Calculated properties

Ni₄Sn₄TiZr₃ (space group P4̄3m)
functional: GGA-PBEsol
ΔH_f: -0.70 eV/atom

galena (PbS)
functional: GGA-PBEsol
lattice parameter along the a axis: 5.903 Å
density: 7.726 g/cm³
mean distance to the closest neighbouring atom: 2.951 Å
mean nearest-neighbour (NN) distance of lead for a coordination number of 6: 2.951 Å
lab value: a = 5.9 Å (FCC), density = 7.6 g/cm³ (rock salt, 300 K)

ordered Sc₀.₅In₀.₅N (space group R3̄m), -2.4% (101̄0) biaxial strain
functional: GGA-PBEsol
lattice parameter along the a axis: 3.266 Å
cell length c: 15.18 Å
density: 6.803 g/cm³
mean distance to the closest neighbouring atom: 2.219 Å
shortest N–neighbor distance in the first coordination shell: 2.200 Å
longest center-to-vertex distance in the N coordination polyhedron: 2.336 Å

fluorite-type NbH2 (space group Fm-3m)
functional: GGA-PBE
D(E) averaged from about 0.2 eV below to about 0.2 eV above E_F: 0.335 states/eV per atom
mean magnitude of the group velocity on the Fermi surface: 5.381 10⁵ m/s

AlInO₃ (space group R3m)
functional: GGA-PBEsol
electron effective mass m*: 0.26 m0

ordered Ta₀.₅Nb₀.₅P (space group P6̄m2)
functional: r²SCAN
remark: doubtful
300 K lattice-scattering resistivity in the basal plane: 30.91 uOhm cm
phonon contribution to the c-axis resistivity at 300 K: 13.90 uOhm cm
λ: 0.085
electronic mean free path ℓ at 300 K: 23.05 nm

ordered Mg₀.₂₅Cd₀.₇₅Te (space group Cm)
functional: GGA-PBE
V/N: 35.5 A^3/atom

CMo₂NTi₂ (space group I4̄m2)
functional: r²SCAN
basal-plane resistivity scaling figure of merit (ρ_0λ): 10.78 10⁻¹⁶ Ω m²
c-axis resistivity scaling figure of merit (ρ_0λ): 11.85 10⁻¹⁶ Ω m²
VRH Poisson's ratio: 0.318
polycrystalline longitudinal sound velocity: 6.649 km s⁻¹
isotropic aggregate V_S: 3.436 km s⁻¹
Debye temperature from elastic constants: 491.6 K

WC-type MoP, at 16 GPa
functional: r²SCAN
300 K lattice-scattering resistivity in the basal plane: 10.01 uOhm cm
phonon contribution to the c-axis resistivity at 300 K: 7.316 uOhm cm
λ: 0.263
electronic mean free path ℓ at 300 K: 12.88 nm

α-LiMgN (space group F4̄3m)
functional: GGA-PBEsol
density: 2.456 g/cm³
mean distance to the closest neighbouring atom: 2.150 Å
lattice parameter along the a axis: 4.965 Å
mean bond length between the N site and its 8 nearest neighbours: 2.150 Å
lab value: a = 4.955 Å (experimental value quoted from Kuriyama and co-workers); LiMgN (antifluorite type): density = 2.41 g/cm³

ordered Hf₀.₇₅Ti₀.₂₅N (space group P4/mmm)
functional: LDA
ΔH_f: -2.12 eV/atom

C (space group Fd-3m), +1.6% biaxial strain in the (001) plane, other dimensions held
functional: GGA-PBEsol
calculated E_g: 3.55 eV
lab value: unstrained C (diamond, Fd-3m): band gap = 5.47 eV

zinc-blende CdTe, at 1 GPa
functional: PBEsol on HSE06 bands+SOC
electron mobility averaged over all directions at 300 K: 1320 cm²/(V s)
μ_p at 300 K (isotropic average): 113.4 cm²/(V s)
lab value: CdTe (F-43m): electron mobility = 1050 cm²/(V s) (300 K, undoped); CdTe (F-43m) at ambient pressure: hole mobility = 100 cm²/(V s) (maximum value)

K₂Te (space group Fm3̄m), +2% (001) biaxial strain
functional: GGA-PBE
remark: doubtful
reciprocal of the direction-averaged inverse hole effective mass: 2.342 m0

GePdRu (space group F4̄3m)
functional: r²SCAN
isotropic aggregate V_S: 2.340 km s⁻¹
Debye temperature from elastic constants: 312.7 K

MoS₄Sr (space group I4₁/a)
functional: GGA-PBEsol
remark: without LO-TO splitting
highest phonon wavenumber at q = 0 (without LO–TO splitting): 489 cm-1

MgPt (space group P2₁3)
functional: GGA-PBE
D(E) averaged from about 0.2 eV below to about 0.2 eV above E_F: 0.378 states/eV per atom

InGaAlAs3 (space group Imm2), on the lattice of InGaAlP3
functional: HSE06@PBE
calculated E_g: 1.84 eV

AuPdSbSn (space group P3m1)
functional: GGA-PBEsol
V/N: 21.3 A^3/atom

zinc-blende GaP, +1.5% (001) biaxial strain
functional: GGA-PBEsol
calculated E_g: 1.23 eV
lab value: unstrained GaP (F-43m): band gap = 2.26 eV (approximate)

tetragonal PtS, at 4 GPa
functional: GW (G0W0@PBE)
calculated lowest direct bandgap: 1.063 eV
lab value: PtS (P42/mmc) at ambient pressure: optical gap = 0.8 eV (300 K, direct)

Li (space group Im-3m), +0.8% biaxial strain in the (001) plane
functional: MEAM (force field)
V/N: 22.2 A^3/atom
lab value: unstrained Li (Im-3m): volume = 21.61 Å³/atom (293 K, diffraction)

vacancy-ordered double perovskite Br₆PdRb₂
functional: GGA-PBEsol
VRH Poisson's ratio: 0.286
polycrystalline longitudinal sound velocity: 2.273 km s⁻¹
isotropic aggregate V_S: 1.245 km s⁻¹
Debye temperature from elastic constants: 132.2 K

wurtzite InSb (space group P63mc), started as wurtzite
functional: GGA-PBEsol
V/N: 34.7 A^3/atom
lab value: InSb (F-43m): volume = 33.98 Å³/atom (diffraction)